Simulation summary

Within DFT-r2SCAN, a Sc4InN3(10-12) slab in P63/mmc, no. 194 is found to have a WF of 3.07 eV. The (131) surface of HoCoSi2 in Cmcm (no spin) was studied in DFT-r2SCAN, where its WF equals 4.11 eV. Within Boltzmann equation in PET-OMat, on a structure that the potential relaxed and DFT didn't, LiAlC2O6 in R-3, no. 148 (temperature: 300, grain: 20) is found to have an average lattice thermal conductivity at 300 K for a grain size of 20 nm (BTE, machine-learning potential) of 3.83 W/(m·K). BaGa2SiSe6 in P1, no. 1 was studied in DFT-r2SCAN, where its calculated density equals 4.80 g/cc, its energy above the convex hull of competing phases equals 2 meV per atom and its cohesive energy Ec equals 3.81 eV/atom. Experimentally, BaGa2SiSe6 (trigonal, R3) has a density of 4.984 g/cm³ (X-ray density). Within the Boltzmann equation for a metal (on r2SCAN's electron-phonon coupling, with PBEsol's spin-orbit correction), Ta3W2Os in P-3m1, no. 164 (spin-orbit: if heavy) is found to have an intrinsic (phonon-limited) resistivity ρe-ph at T = 300 K (r²SCAN plus SOC correction, if any) of 8.35 μΩ cm, an electron-phonon resistivity at 300 K along the direction of highest conductivity of 7.87 μΩ cm, an electrical resistivity anisotropy ratio (max/min) of 1.21, an electron mean free path λ at 300 K (r2SCAN, with any SOC correction) of 18.5 nm, an electron transport relaxation time τtr at 300 K (Drude model, r2SCAN, incl. any SOC correction) of 22.5 fs and a r2SCAN square-wire resistivity ρ (w = 8 nm, T = 300 K, any SOC correction included) of 21.9 μΩ cm. The (112) surface of Nb2CuSi2 in Immm was studied in r2SCAN+rVV10, where its surface energy σ equals 2.20 J/m2. Within DFT-r2SCAN, the (001) surface of Zn2Sn2As3N in C2 (another cut) is found to have a surface energy σ of 0.69 J/m2. Cu2CdGeSe2S2 in C2, no. 5 was studied in AMSET without the carriers' screening of phonons (r2SCAN's bands fitted to HSE06's, with spin-orbit coupling), where its electron mobility at 600 K (AMSET) equals 253 cm² V⁻¹ s⁻¹, its (S²σ)_max (n-type, T = 600 K, AMSET) equals 7.2 μW/(cm K²), its S (AMSET, ne = 10¹⁹ cm⁻³, T = 600 K) equals -160 uV/K, its peak n-type ZT at 600 K with an assumed lattice thermal conductivity equals 0.35, its AMSET electron mobility along the second-best axis at 600 K equals 243 cm² V⁻¹ s⁻¹ and its intrinsic electron–polar-phonon scattering rate at 600 K equals 39.5 per ps. Within DFT-r2SCAN, ZrSb in P213, no. 198 is found to have a magnetization M of 0.00 μ_B/atom. Ca3In2O6 in Pmc21 was studied in HSE06, on the structure from r2SCANh, of the electrons alone, at long wavelengths, where its refractive index from the HSE06 hybrid functional equals 1.922 and its HSE06 birefringence equals 0.050. a V6Ni16Si7(100) slab in Fm-3m, no. 225 was studied in DFT-r2SCAN, where its WF equals 4.91 eV. MgNiF6 in R-3 was studied in r2SCAN+U, where its magnetization M equals 0.00 μ_B/atom. monocalcium aluminate (CaAl2O4) in Fd-3m, no. 227 was studied in DFT-HSE06, where its theoretical smallest direct band-gap energy Eg,dir equals 6.29 eV. cinnabar-type mercury selenide was studied in HSE06+D3, where its cell volume per atom equals 25.0 Å^3/atom. When HgSe (F-43m) is measured, the volume is 28.15 Å³/atom (diffraction). Within r2SCAN+rVV10, 2H-SnS2 in P-3m1 is found to have a lattice thermal conductivity along the a axis at 300 K from the Boltzmann transport equation with r2SCAN of 16.11 W/(m·K), a κ_lat,b (300 K, BTE, r2SCAN) of 16.11 W/(m·K), a κph ∥ c (300 K, BTE, r2SCAN) of 2.30 W/(m·K), a phonon mean free path at which the normalized cumulative κL reaches 0.5 (BTE with r2SCAN, T = 300 K) of 64.9 nm, a κL (avg., isotopically pure, 300 K, r2SCAN-BTE) of 11.72 W/(m·K) and a relative weight of four-phonon processes in the scattering of heat-conducting phonons at 300 K (r2SCAN Boltzmann transport) of 4.2 %. Experimentally, SnS2 (P-3m1) has a thermal conductivity of 3.45 W/(m K) (nanostructure, 16 nm, in the basal plane, 295 K, microfabricated thermoelectric measurement platform). Within DFT-r2SCAN, YSc2Zn in Pnma, no. 62 is found to have a shear modulus of 24 GPa and an elastic modulus (E) of 63 GPa. Within r2SCAN+U with the gap of HSE06, with independent particles, AgPS in Pnma, no. 62 is found to have an extinction coefficient k of the film at 365 nm of 0.94 and a real part of the film's complex refractive index at 365 nm of 3.32. MnGaSnO5 in Pnnm was studied in r2SCAN+U, where its largest atomic magnetic moment equals 3.40 μ_B, its net magnetization equals 0.00 T and its energetic preference for ferromagnetism over the lowest-lying alternative ordering equals -31 meV per magnetic atom. Within r2SCANh, BaZr5O11 in P21/c, no. 14 is found to have an enthalpy of formation of -3.64 eV/atom. Zr4NiGe in I422, no. 97 was studied in DFT-r2SCAN, where its theoretical band gap equals 0.00 eV. Within DFT-HSE06, Mg4Nb2O9 in P21/c, no. 14 is found to have a theoretical smallest direct band-gap energy Eg,dir of 5.14 eV, a theoretical band-gap energy (incl. SOC) of 5.10 eV, a calculated density of 4.51 g/cc and an energy above the convex hull of competing phases of 80 meV per atom. Within a photodiode's simulation (drift-diffusion, with HSE06's gap and AMSET on r2SCAN's bands), Mg3ZnS4 in P-43m (remark: for evenly absorbed light, since the calculation absorbs none) is found to have a photodiode 3 dB bandwidth of 1.21 GHz and a saturation photocurrent per unit area of 160.3 A/cm². Hf4In5Al in P4/m was studied in DFT-r2SCAN, where its charge-current spin polarization Pj (majority spin positive) equals 0.00 %, its minimum plasma energy ħω_p over all directions equals 3.08 eV, its maximum directional plasma frequency ωp,max equals 3.97 eV, its resistivity–mean free path product equals 18.9 10⁻¹⁶ Ω m², its ρλ along the best axis equals 17.7 10⁻¹⁶ Ω m² and its resistivity scaling figure of merit ρ0 × λ (worst axis) equals 21.8 10⁻¹⁶ Ω m². ZnIn2SnP4 in I-42m, no. 121 was studied in DFT-r2SCAN, where its shear modulus equals 38 GPa and its elastic modulus (E) equals 97 GPa.